CsPbI3 (P4/mbm), -3% biaxial strain in the (001) plane | vdW-DF2 | E_strain: 11.28 meV atom⁻¹ | average in-plane stress (σxx + σyy)/2 (tensile > 0): -1.259 GPa
trigonal BAlN₂ (P3m1, no. 156) | DFT (LDA) | formation enthalpy: -1.30 eV atom⁻¹
HfSn3S7Se (Pm) | SevenNet-0+D3(BJ) (machine-learned potential) | lowest ω_opt(Γ) (< 0 if imaginary): 24.78 1/cm
monoclinic Hf₂VC₃ (P2₁/m, no. 11) | LDA (VWN) (remark: doubtful: it includes the strain energy of another functional's geometry) | relative energy E_rel (reference: P2/m ordering): -33.80 meV atom⁻¹
MnFe2Ni9 (Cmmm) | DFT-PBEsol | electronic density of states near the Fermi level (within about 0.4 eV): 0.834 states/eV per atom | spin polarization around the Fermi energy: -33.85 % | max. atomic spin moment ms: 3.231 μB
tetragonal Ge₅SiN₈ (I4̄, no. 82), under biaxial strain of -3% in the (001) plane | DFT (LDA) | calculated band-gap energy: 2.25 eV
monoclinic Li₃BiNi₂O₆ (C2/m, no. 12) | PBE+U | magnetic moment per atom: 0.33 μB per atom
trigonal MoReS₃Se (P3m1, no. 156), under biaxial strain of +1% in the (0001) plane | rev-vdW-DF2 | electronic density of states near the Fermi level (within about 0.2 eV): 0.450 states/eV per atom
tetragonal V₂MoS₆ (P4₂/mnm, no. 136) | LDA+U | electronic density of states near the Fermi level (within about 0.4 eV): 0.660 states/eV per atom
tetragonal BaBiO₂Br (I4mm, no. 107), -2% uniaxial deformation along [110] | HSE06@PBE (remark: doubtful: the k-points may have missed a band edge, or a crossing of bands) | calculated band-gap energy: 3.05 eV
tetragonal TiNb₃CN₃ (P4/mmm, no. 123), under biaxial strain of +2% in the (001) plane | DFT-r2SCAN (remark: doubtful) | E_strain: 14.60 meV atom⁻¹
GaAlNP (P3m1) | DFT (LDA) | calculated band-gap energy: 0.00 eV
orthorhombic HfVTi₂O₈ (Cmm2, no. 35), under biaxial strain of -1% in the (100) plane | DFT-PBEsol | magnetic moment per atom: 0.08 μB per atom
orthorhombic Y₂Fe₂AlSb (Amm2, no. 38) | DFT-r2SCAN (remark: doubtful) | formation enthalpy: -0.36 eV atom⁻¹
Cs2InYBr6 (Fm-3m) | DFT-PBE | lowest ω_opt(Γ) (< 0 if imaginary): -31.68 1/cm
cubic Ba₂TiSnO₆ (Fm3̄m, no. 225), 2 GPa | DFT-PBEsol | lattice parameter a: 8.072 Å | crystallographic density Dx: 6.785 g/cm³ | mean distance to the closest neighbouring atom: 2.156 Å | smallest first-neighbour distance of titanium: 1.970 Å | longest center-to-vertex distance in the Ti coordination polyhedron: 1.970 Å | volume strain εV: -1.152 %
tetragonal HMnO₂ (I4/m, no. 87) | MACE-MPA-0 (machine-learned potential) | ΔE relative to P21/c: 64.73 meV atom⁻¹
CuAgInSn (P3m1), +3% biaxial strain in the (10-10) plane | DFT-PBEsol | electronic density of states near the Fermi level (within about 0.2 eV): 0.377 states/eV per atom | ⟨vF⟩: 9.422 10⁵ m/s | E_strain: 11.48 meV atom⁻¹ | average in-plane stress (σxx + σyy)/2 (tensile > 0): 2.896 GPa
rhombohedral SrAl₂TiO₆ (R32, no. 155), 3 GPa | DFT-r2SCAN | hole effective mass mh* harmonically averaged over directions: 1.330 m0
1T-tin(IV) selenide | PBE+D3(BJ) | volume: 25.6 Å³/atom [experimental value: volume 25.74 Å³/atom (diffraction)]
orthorhombic MgHf₂O₅ (Cmcm, no. 63), 5 GPa | DFT-PBEsol (remark: doubtful) | hole effective mass mh* harmonically averaged over directions: 1.003 m0
MoS2, sheet, +2% uniaxial strain along a shortest lattice vector | DFT-PBE | E_strain: 4.242 meV atom⁻¹ | in-plane uniaxial stress (+ tensile, − compressive): 2.275 N/m
rhombohedral PbC (R3̄m, no. 166) | DFT (LDA) | electronic density of states near the Fermi level (within about 0.2 eV): 0.338 states/eV per atom | ⟨vF⟩: 7.725 10⁵ m/s
tetragonal SnSiO₄ (I4₁/amd, no. 141) | DFT-PBEsol | volume: 10.7 Å³/atom